formula	space group	case	method	remark	result	expt.
HfRuRhAl	F-43m	-	DFT (LDA)	-	cell volume per atom 14.6 Å³/atom	-
Bi2O2Se	I4/mmm	at 5 GPa	DFT-r2SCAN	-	cell volume per atom 17.7 Å³/atom	Bi2O2Se (I4/mmm) at ambient pressure: volume 18.49 Å³/atom (diffraction)
Ti₄GaSnN₂	P-6m2	-	DFT-r2SCAN	-	bulk resistivity at room temperature 26.7 μΩ cm	-
kotulskite (PdTe)	P63/mmc	-0.5% biaxial strain in the (0001) plane	N12	-	softest optical mode frequency at q = 0 (negative if unstable) 82.54 cm⁻¹	-
Sn2CuIn	P4/mmm	-	PET-OMAD-S (machine-learned potential)	doubtful: it relaxed to a cell whose proportions differ from the given one's by over 8%; without LO-TO splitting	highest-frequency Γ mode without LO–TO splitting 137 cm⁻¹	-
Ti₂InN MAX phase	-	-	DFT-r2SCAN	-	formation energy -1.22 eV/atom	-
Sn₄TeSeS₆	R3m	-	optPBE-vdW	-	computed electronic band gap 0.22 eV	-
Sc₃Ni₂Zn	P4/mmm	-	DFT-HSE06	-	incompressibility 99 GPa	-
BaIrNiCu	R3m	-0.8% biaxial strain in the (0001) plane	DFT-r2SCAN	-	computed electronic band gap 0.00 eV	-
LaVO₄	Pban	-	DFT-PBEsol	-	Debye temperature from elastic constants 446.9 K	-
monoclinic As₂Te₃	-	-2% biaxial strain in the (001) plane	rVV10	-	softest optical mode frequency at q = 0 (negative if unstable) 37.00 cm⁻¹	-
Sn₃Ge₈C	P3m1	-	DFT (LDA)	-	formation energy 0.37 eV/atom	-
MgAl₂SiO₆	R-3	-	DFT-r2SCAN	-	softest optical mode frequency at q = 0 (negative if unstable) 249.1 cm⁻¹; average electronic part of the relative permittivity 3.000; zero-frequency electronic refractive index (directional average) 1.732; optical birefringence (extraordinary minus ordinary) 0.001	-
BaPt2B2C	I4/mmm	-	DFT-PBEsol	-	softest optical mode frequency at q = 0 (negative if unstable) 101.0 cm⁻¹; ab-plane electron-phonon resistivity at room temperature 15.39 μΩ cm; phonon-limited resistivity along the c axis at room temperature 15.38 μΩ cm; λ 0.203; electronic MFP λ_e (T = 300 K) 19.15 nm	-
In₂Ga₂AlN₅	R3m	-	PET-MAD-S 1.6 (machine-learned potential)	-	cell volume per atom 12.8 Å³/atom	-
CsRb3Se2	P-4m2	-	rMS-RPBEl	-	electron effective mass 0.37 m_0	-